UNi2Al3 (P6/mmm): theory against experiment

### Bulk modulus
| source | value | notes |
|---|---|---|
| expt. | 150 GPa | powder, 295 K, synchrotron XRD in diamond anvil cell |
| DFT (r2SCAN) | 126 GPa | calculated |

### Band gap
| source | value | notes |
|---|---|---|
| expt. | 0 eV | hexagonal, a metal, no gap |
| DFT (r2SCAN) | 0.00 eV | calculated |